First-principles data

Task: estimate the revPBE result for marcasite-type OsAs$_2$.
Answer: formation enthalpy -0.1 eV atom⁻¹

Task: estimate the MS2 result for columbite Nb$_2$CaO$_6$.
Answer: formation enthalpy -2.9 eV atom⁻¹
Experimentally, Nb2CaO6 (Pbcn) has a formation enthalpy of -2664 kJ/mol (powder, 298.15 K).